DFT results

La3Cu2 in R-3, #148 by DFT-r2SCAN (remark: the magnetic order is undecided) → magnetization M 0.13 μB/atom
AuCu3-type LuPd3 by DFT-r2SCAN → mass density 12.36 g/cm^3, E_hull (compound itself excluded from the hull) -156 meV per atom, E_coh 5.08 eV atom⁻¹, electronic density of states at the Fermi level N(E_F) 0.50 per eV per atom
ScTiN2 in R-3m by DFT-PBEsol → mass density 4.98 g/cm^3, E_hull (compound itself excluded from the hull) -6 meV per atom, electronic density of states at the Fermi level N(E_F) 0.32 per eV per atom
ScCoGe in Pnma, #62 by DFT-PBEsol → bulk modulus 142 GPa
ZrTaB4 in P6/mmm, #191 by DFT-r2SCAN → mass density 9.05 g/cm^3, E_hull (compound itself excluded from the hull) 13 meV per atom, E_coh 7.29 eV atom⁻¹, electronic density of states at the Fermi level N(E_F) 0.21 per eV per atom
Hf6PtC4 in Cmcm, #63 by DFT-r2SCAN → mass density 13.61 g/cm^3, E_hull (compound itself excluded from the hull) -1 meV per atom, E_coh 7.81 eV atom⁻¹, electronic density of states at the Fermi level N(E_F) 0.25 per eV per atom
LaPtI in P213, #198 by DFT-r2SCAN → mass density 7.96 g/cm^3, E_hull (compound itself excluded from the hull) 325 meV per atom, E_coh 4.79 eV atom⁻¹
Bi4SnTe7 in P-3m1 by optB86b-vdW → average volume per atom 34.2 Å³ per atom
Na5Ca2 in R-3m, #166 by r2SCAN, from the Fermi surface → mean intraband plasma frequency 4.38 eV
AlTi2O5 in Cmcm, (011) surface by DFT-r2SCAN → work function 3.47 eV
Ba3Pt7B2 in R-3m, #166 by phonons alone in PBEsol, at 300 K → electron mean free path at 300 K 12.9 nm
Sr3Ag2 in R-3, #148 by r2SCAN+rVV10, from the Fermi surface → mean intraband plasma frequency 2.44 eV
Sc5MgIn2(0 1 1) slab in Amm2, #38 by DFT-r2SCAN → surface energy γ 1.20 J m-2
MgIrIn2 in Cmcm, #63 by r2SCAN, with independent particles → imaginary part of the film's refractive index at 193 nm 2.02, film refractive index at 193 nm 1.19
Tb4RuTe(1 0 2) slab in Pnma, #62 by DFT-r2SCAN → surface energy γ 0.80 J m-2
NaPbF3(01-12) slab in R3c, #161 by DFT-r2SCAN → surface energy γ 0.30 J m-2
Cu2InTe3 in Cc, #9 by r2SCAN+rVV10 → average volume per atom 27.8 Å³ per atom
Be4Te3Se in I-42m, #121, temperature: 900, bands: hse06, carriers: electrons, doping: 19 by AMSET without the carriers' screening of phonons (r2SCAN's bands fitted to HSE06's, with spin-orbit coupling) → Seebeck coefficient calculated with AMSET at 900 K and an electron concentration of 10¹⁹ cm⁻³ -413 μV K⁻¹, peak n-type thermoelectric power factor S²σ at 900 K from AMSET 32.4 μW/(cm K²), (S²σ)_max along the best-performing axis (n-type, T = 900 K, AMSET) 33.1 μW/(cm K²), n-type power factor anisotropy at 900 K (AMSET, best-axis peak over worst-axis value at the same doping) 1.1, maximum n-type thermoelectric figure of merit at 900 K for an assumed κ_L 1.42
CaNi2Cu3 in Cmmm by r2SCAN, from the optical spectrum → free-carrier plasma energy 4.09 eV
Cr4AlB6 MAB phase(1 1 1) slab by DFT-r2SCAN → surface energy γ 2.43 J m-2
MgV4O10 in P-1, #2 by Boltzmann equation in the hybrid HSE06 → wave-like tunneling fraction of κ_L at 300 K from the Boltzmann transport equation with HSE06 7.16 %, mean fractional phonon linewidth ⟨Γ/ω⟩ at T = 300 K from HSE06 2.4 %
Cd3SbBr2Cl in Pm, #6 by DFT-HSE06 → assured n-type complexity factor calculated with the HSE06 hybrid functional 1, assured m*_DOS,e (HSE06) 0.22 m₀, smallest vertical energy difference, up to 5 eV, between the electron band and the next band near the conduction band edge in HSE06 0.77 eV, HSE06 max(⟨m_e*⟩, ⟨m_h*⟩) 0.357 m₀
TbNi6Ge4 in R-3m, #166 by DFT-r2SCAN → mass density 9.11 g/cm^3, E_hull (compound itself excluded from the hull) 140 meV per atom, electronic density of states at the Fermi level N(E_F) 0.74 per eV per atom
cubic antiperovskite Mg3SbN(1 0 0) slab by r2SCAN+rVV10 (remark: may be polar) → surface energy γ 1.31 J m-2
CaSiO3-walstromite by r2SCAN+rVV10 → bulk modulus 87 GPa; vs lab value: CaSiO3 (cubic perovskite, Pm-3m): bulk modulus 236 GPa (300 K, isothermal, third-order Birch-Murnaghan fit, P-V equation of state)
Ti2SiAsTe2 in P-4m2, #115 by r2SCAN+rVV10 → mass density 5.98 g/cm^3, E_hull (compound itself excluded from the hull) 55 meV per atom, E_coh 4.51 eV atom⁻¹, electronic density of states at the Fermi level N(E_F) 0.33 per eV per atom
wurtzite ZnS in P63mc, #186 by HSEsol (remark: without LO-TO splitting) → maximum zone-center phonon frequency (no LO-TO splitting) 345 cm^-1; vs lab value: ZnS (F-43m): highest zone-centre phonon 277.5 cm⁻¹ (16 K, Raman scattering)
Sr4MnTiO8 in Cmmm, #65 by r2SCAN+U → bulk modulus 139 GPa
Rb2CrO3 in C2/c, #15 by DFT-r2SCAN (remark: the magnetic order is undecided) → magnetization M 0.33 μB/atom
La2Y2Rh3 in C2/m, #12 by DFT-r2SCAN → elastic shear modulus 11 GPa, Young's modulus of elasticity 31 GPa
W3Sn in Pm-3n, #223 by DFT-r2SCAN → formation energy per atom 0.39 eV atom⁻¹
CuAu-I ordered InGaAs2 in P-4m2, #115 by r2SCAN+rVV10 → bulk modulus 66 GPa